Within GLLB-SC, gallia (Ga2O3) in R3m is found to have a calculated minimum vertical band gap of 3.574 eV. In the lab, Ga2O3 (β, monoclinic, C2/m) shows a smallest direct gap of 4.76 eV.

yttrium orthoniobate (YNbO4) in P2/c was studied in HSE06@PBE, where its calculated minimum vertical band gap equals 5.734 eV. Measurements on YNbO4 (C2/c) find a band gap of 4.1 eV (powder, absorption edge and luminescence excitation).

CdHF in F-43m was studied in DFT-PBE, where its calculated minimum vertical band gap equals 2.313 eV.

Within DFT-HSE06, NaLiLa2Hf4O12 in P1 (at the lattice parameters of NaLiLa2Ti4O12) is found to have a calculated minimum vertical band gap of 5.192 eV.

Within PBE+D3(BJ), an atomically thin sheet of gallium(II) selenide (GaSe) is found to have a calculated minimum vertical band gap of 2.133 eV.

Within HSEsol, lanthanum copper oxyselenide (LaCuOSe) in P4/nmm (-2.4% biaxial strain parallel to (001)) is found to have a calculated minimum vertical band gap of 2.685 eV. When unstrained LaCuOSe (ZrCuSiAs type, P4/nmm) is measured, the band gap is 2.8 eV.

Within PBE0@PBE, HfZrGe2O8 in I-4m2 (-3% biaxial strain in the (001) plane) is found to have a calculated minimum vertical band gap of 6.996 eV.

Within PBE0, WMoSe3Te in P3m1 (under uniaxial strain of -2.25% in the [11-20] direction) is found to have a calculated minimum vertical band gap of 1.977 eV.

Within HSEsol, MoSSe in P-6m2 (under uniaxial strain of -1.5% in the [11-20] direction) is found to have a calculated minimum vertical band gap of 1.510 eV.

TaVS5 in P21/m was studied in DFT-r2SCAN, where its calculated minimum vertical band gap equals 1.078 eV.

CdZnNbVO7 in P1 was studied in PBEsol0, where its calculated minimum vertical band gap equals 5.085 eV.

GaB3N2As2 in Pmm2 (at 2 GPa) was studied in HSEsol, where its calculated minimum vertical band gap equals 1.594 eV.

Within DFT-HSE06, Pb2ZrTiO6 in P4mm is found to have a calculated minimum vertical band gap of 3.277 eV.

Within DFT (LDA), ScIn2GaO6 in R3 (+2% biaxial strain in the (0001) plane) is found to have a calculated minimum vertical band gap of 2.057 eV.

Within PBE+D3(BJ), AlB7N8 in Fmm2 is found to have a calculated minimum vertical band gap of 3.655 eV.

Within GW (G₀W₀@PBEsol), CO2 in P3221 (at 10 GPa) is found to have a calculated minimum vertical band gap of 9.569 eV.

Mg2Zn3O5 in Cm was studied in DFT-PBE, where its calculated minimum vertical band gap equals 1.521 eV. In the lab, Zn0.6Mg0.4O (alloy, wurtzite, P63mc) shows an optical gap of 4.35 eV (film, 298 K, approximate, excitonic absorption edge, barrier layers, optical transmittance).

Within DFT-PBE, CsRbCd2F6 in Fm-3m (under uniaxial strain of -2% in the [111] direction) is found to have a calculated minimum vertical band gap of 3.200 eV.

cubic perovskite caesium magnesium fluoride (+2.4% biaxial (001) strain at constant perpendicular cell length) was studied in GW (G₀W₀@PBE), where its calculated minimum vertical band gap equals 10.15 eV.

Within DFT-PBE, WMoS3Se in P3m1 is found to have a calculated minimum vertical band gap of 1.126 eV.

GeTiO4 in Cmmm (at the lattice parameters of GeSiO4) was studied in MS2, where its calculated minimum vertical band gap equals 1.998 eV.

Within r2SCAN+D3(BJ)-ATM, LaLuAl2O6 in R32 is found to have a calculated minimum vertical band gap of 5.470 eV.

MgZnO2 in R-3m (under uniaxial strain of +2.4% in the [0001] direction) was studied in DFT-r2SCAN, where its calculated minimum vertical band gap equals 3.243 eV. Experiment gives MgZnO2 (alloy, P63mc) a band gap of 4.5 eV (film).

ScAl3N4 in P3m1 was studied in GW (G₀W₀@PBEsol), where its calculated minimum vertical band gap equals 4.453 eV.

niobia (Nb2O5) in Pmm2 was studied in revTPSS, where its calculated minimum vertical band gap equals 2.052 eV. In the lab, Nb2O5 (orthorhombic T-phase, Pbam) shows a band gap of 3.42 eV (powder, UV-vis spectroscopy).

Ga2PAs in P3m1 (at 3 GPa) was studied in HSE06@PBE, where its calculated minimum vertical band gap equals 1.743 eV. As measured, GaP0.5As0.5 (alloy, F-43m) has a smallest direct gap of 2.04 eV (polycrystal, 1e+17 carriers per cm³, 300 K, electroreflectance).

Within DFT (LDA), RbKAu6S4 in Cm is found to have a calculated minimum vertical band gap of 1.243 eV.

Within DFT-PBEsol, M'-YTaO4 in P2/c (+0.8% biaxial strain in the (001) plane) is found to have a calculated minimum vertical band gap of 4.484 eV. In experiments on unstrained YTaO4 (C2/c), the band gap is 5.0 eV (transmittance).

HfZr2TiO8 in C222 (+1% biaxial strain parallel to (001)) was studied in DFT-HSE06, where its calculated minimum vertical band gap equals 4.595 eV.

CuPt-ordered InGaAs2 in R3m was studied in PBE0, where its calculated minimum vertical band gap equals 1.040 eV. Experiment gives Ga0.5In0.5As (alloy, F-43m) a band gap of 0.75 eV.

BaTi2O5 in C2 (-3.6% biaxial strain in the (100) plane) was studied in PBE0, where its calculated minimum vertical band gap equals 4.735 eV.

CdGe2HfO5 in P3m1 was studied in HSE06@PBE, where its calculated minimum vertical band gap equals 1.543 eV.